Formula, Space group, Case, Theory, Remark, Result, experiment
KAgCu2Br4, I222, -, SCAN, -, volume 27.9 Å³/atom, -
Pt5Mg, P4/mmm, in the unit cell of Pt5Ag, DFT-r2SCAN, -, lowest optical phonon at the zone centre (negative if imaginary) 42.72 cm⁻¹, -
PtCuPTe2, Cmc2_1, -, DFT-HSE06, -, density of states within about 0.2 eV of the Fermi level 0.109 states/eV per atom, -
cesium tellurite, P321, -, MACE-MPA-0 (machine-learned potential), -, formation energy -1.65 eV/atom, -
Ti2PtAl5, Cmmm, -, PET-MAD-S 1.6 (machine-learned potential), -, shear modulus (Hill average) 78.25 GPa; Young's modulus (Hill average) 193.8 GPa; Poisson's ratio (Hill average) 0.238; longitudinal speed of sound in a polycrystal 6.236 km/s; transverse speed of sound in a polycrystal 3.655 km/s; elastic Debye temperature 488.2 K, -
Cs2NaTlF6, Fm-3m, -, vdW-DF-cx, without LO-TO splitting, highest zone-center phonon frequency 456 cm-1, -
Ca2Rh3Sb, R-3m, -, DFT-PBEsol, -, formation energy -0.62 eV/atom, -
WIr3, Pm-3m, -, OFR2, -, formation energy -0.28 eV/atom, -
barium disulfide, Immm, (010) in-plane biaxial strain of +1.2%, MACE-MPA-0+D3(BJ) (machine-learned potential), without LO-TO splitting, highest zone-center phonon frequency 454 cm-1, "BaS2 (C2/c): highest zone-centre phonon 474 cm⁻¹ (nanostructure, Raman)"
B5P2As2Sb, R3m, -, DFT (LDA), -, mean electron effective mass 0.30 m_e, -
tellurium disulfide, R-3m, -, rev-vdW-DF2, -, lowest optical phonon at the zone centre (negative if imaginary) 88.96 cm⁻¹, -
W4Ni3, P6/mmm, -, EAM (force field), -, volume 14.2 Å³/atom, -